First-principles data

PdAuSn8 in C222, No. 21, uniaxial strain ε = -0.8% along [010] / DFT (PBEsol) / atomic volume 24.1 Å³/atom
TiMoAl in P3m1, No. 156 / DFT (PBE) / frequency of the lowest Γ-point optical mode (negative values denote imaginary frequencies) -56.23 cm-1
W2MoReSe8 in P3m1, No. 156, -2.25% (10-10) biaxial strain / PBE+D3(BJ) / density of electronic states g(E) within roughly 0.4 eV on either side of the Fermi level 0.248 states/eV per atom / largest local spin magnetic moment μ_spin 0.003 μB / ΔE vs. the undeformed cell 9.514 meV atom⁻¹ / mean in-plane stress (negative in compression) -3.518 GPa
Cd4SnSiO8 in F-43m, No. 216 / MACE-MPA-0 (machine-learned potential) / ΔE_f -1.61 eV atom⁻¹
Al2PAs in P3m1, +0.75% biaxial strain in the (0001) plane / DFT (r2SCAN) (remark: without LO-TO splitting) / highest phonon wavenumber at q = 0 (without LO–TO splitting) 466 cm-1
Cs2VPbBr6 in Fm-3m, No. 225 / DFT (PBEsol) / magnetization M 0.30 μ_B/atom
wurtzite aluminium antimonide / DFT (PBEsol) / atomic volume 29.1 Å³/atom [lab value: AlSb (F-43m): volume 28.86 Å³/atom (diffraction)]
HfZrTiSe6 in R3 / DFT (LDA) (remark: doubtful) / density of electronic states g(E) within roughly 0.2 eV on either side of the Fermi level 0.177 states/eV per atom
Hf2VSe6 in P-3m1, No. 164 / MS2 (remark: doubtful: it includes the strain energy of another functional's geometry) / ΔE_f -1.08 eV atom⁻¹
TiNb3Li4 in Im-3m, No. 229, -1% (111) biaxial strain / DFT (PBEsol) / density of electronic states g(E) within roughly 0.2 eV on either side of the Fermi level 0.526 states/eV per atom / ΔE vs. the undeformed cell 1.615 meV atom⁻¹ / mean in-plane stress (negative in compression) -1.768 GPa
Pd2Au3Ag2Si3 in P2/m, No. 10 / PET-OMat-S (machine-learned potential) / ΔE_f -0.12 eV atom⁻¹
Ti3VB4 in Pm, No. 6 / DFT (PBE) / density of electronic states g(E) within roughly 0.2 eV on either side of the Fermi level 0.491 states/eV per atom
Pd2SeTe, sheet / DFT (r2SCAN) / calculated band gap 0.00 eV
Ca2CdZnS4 in P4/mmm, No. 123 / DFT (PBE) / atomic volume 21.3 Å³/atom
HfSnSSe3, 2D slab, under an in-plane biaxial strain of +3% / hybrid DFT (HSE06) / calculated E_g^dir 1.362 eV
ZrTiO4 in P-4m2, at 5 GPa / DFT (PBEsol) / calculated band gap 2.39 eV [lab value: ZrTiO4 (alloy, Pbcn) at ambient pressure: band gap 3.65 eV (diffuse reflectance at room temperature)]
HgPbO3 in R32, +2% biaxial strain in the (0001) plane / DFT (PBEsol) (remark: doubtful) / density of electronic states g(E) within roughly 0.2 eV on either side of the Fermi level 0.166 states/eV per atom
CoPd in R-3m, No. 166 / DFT (PBEsol) / density of electronic states g(E) within roughly 0.2 eV on either side of the Fermi level 1.165 states/eV per atom / ⟨v_F⟩ 3.407 10⁵ m/s / spin polarization around the Fermi energy -74.61 % / largest local spin magnetic moment μ_spin 1.969 μB [lab value: CoPd (phase not stated): ordered moment 1.97 μB (for Co, neutron diffraction)]
Sc2InAlN4 in Cm, at 2.5 GPa / DFT (PBE) / atomic volume 11.0 Å³/atom
Ti2NbCo2Al3 in Pmm2, No. 25, uniaxial strain ε = -2.4% along [100] / DFT (PBE) / unit-cell edge length a 3.932 angstrom / cell parameter along the b axis 4.045 angstrom / cell parameter along the c axis 7.324 angstrom / crystallographic density D_x 5.523 g/cc / average nearest-neighbour interatomic distance 2.586 angstrom / minimum distance from Nb to its nearest neighbors 2.585 angstrom
TaVSe5 in Pm, No. 6, under biaxial strain of +2% in the (001) plane, other dimensions fixed / PBE+D3(BJ) / calculated E_g^dir 0.482 eV
Zn4As2Se in P-6m2, No. 187 / optB88-vdW / atomic volume 25.1 Å³/atom
BaSrZrSnO6 in P4/nmm, No. 129 / DFT (r2SCAN) / crystallographic density D_x 6.241 g/cc / average nearest-neighbour interatomic distance 2.221 angstrom / unit-cell edge length a 5.846 angstrom / cell parameter along the c axis 8.266 angstrom
Ca2TiVO6 in P4/mmm / DFT (LDA) (remark: doubtful) / magnetization M 0.00 μ_B/atom